First-principles data

stannite Cu2CdSiTe4 (I-42m, no. 121), (001) biaxial strain, ε = +0.5% / GW (G0W0 from PBEsol) / calculated smallest direct gap 0.898 eV
ScInAlN3 (P3m1, no. 156), [1-100] axis strained uniaxially by -2.25% / vdW-DF-cx / calculated smallest direct gap 2.055 eV
Ga2GeO5 (Cmcm) / HISS / calculated smallest direct gap 6.161 eV
AlSiP (P3m1, no. 156) / DD-PBE0 / calculated smallest direct gap 2.518 eV
B4N3P (Pm, no. 6) / DFT-LDA / calculated smallest direct gap 1.744 eV
cadmium metastannate (P21/m, no. 11), [010] axis strained uniaxially by -2.25% / r²SCAN-L / calculated smallest direct gap 0.991 eV; vs observed: unstrained CdSnO3 (Pnma): optical gap = 3.0 eV (at an unstated temperature)
Al3PAs2 (Imm2, no. 44), (001) biaxial strain, ε = +3% / r²SCAN / calculated smallest direct gap 2.010 eV
Cd4Hg3S6Se (R3m, no. 160), 4 GPa / HISS+SOC / calculated smallest direct gap 1.018 eV
LaCoH6 (R-3m), -1.5% biaxial strain in the (0001) plane / HSE / calculated smallest direct gap 3.420 eV
Ga2AlPAs2 (Cm, no. 8) / PBE0 / calculated smallest direct gap 2.824 eV
BiGaO3 (Cm, no. 8), (001) biaxial strain, ε = +2% / mBJ / calculated smallest direct gap 4.340 eV
PbCd3Se2Te2 (Amm2, no. 38) / BLYP / calculated smallest direct gap 1.195 eV